First-principles data

formula; symmetry; case; method; remark; result; lab value
Cl3Li2Tl; No. 71; -; r²SCAN; without LO-TO splitting; highest zone-center phonon frequency 350 cm-1; -
AlAuHf; No. 216; -; PBEsol; doubtful; hole mass (harmonic mean over directions) 1.083 m_e; -
Ba2Ca6ZnAg3; I4mm; -; r²SCAN; -; "density of states within about 0.4 eV of the Fermi level 0.828 states/eV per atom; highest zone-centre vibration of the computed cell 179.3 cm⁻¹; energy of mixing from BaCa3Zn2 and BaCa3Ag2 in the P4mm structure 3.768 meV/atom"; -
LuSi2; I41/amd; -; r²SCAN; -; volume 18.2 Å³/atom; LuSi2 (P6/mmm): volume 16.44 Å³/atom (diffraction)
SSeSi; No. 12; under an applied pressure of 3 GPa; HSE06+D3; -; volume 23.2 Å³/atom; -
AlTa2W; No. 123; -; LAK; -; formation energy -0.18 eV/atom; -
Al3AsInN3; No. 160; -; r²SCAN; -; "density 4.541 g/cm³; mean distance to the nearest neighbour 1.999 Å; lattice constant a 3.384 Å; lattice constant c 34.58 Å; mean distance from the N site to its 4 nearest neighbours 2.040 Å"; -
AsBr3Sr3; No. 221; -; MS0; -; formation energy -2.04 eV/atom; -